D8m V5Si3; r2SCAN; volume: 12.8 Å³/atom [measured: volume = 13.21 Å³/atom (diffraction)]
RuPd4IrSi3 [Amm2]; N12; density of states within about 0.2 eV of the Fermi level: 0.613 states/eV per atom
hexagonal MgCdZnSe3 [P63mc], at 6 GPa; SCAN0; calculated band gap: 3.29 eV
perovskite SrBiO3, +1.5% biaxial strain in the (010) plane; PBEsol; median energy of the optical transitions: 2.791 eV; energy relative to the unstrained cell: 3.633 meV/atom; mean in-plane stress, positive in tension: 2.678 GPa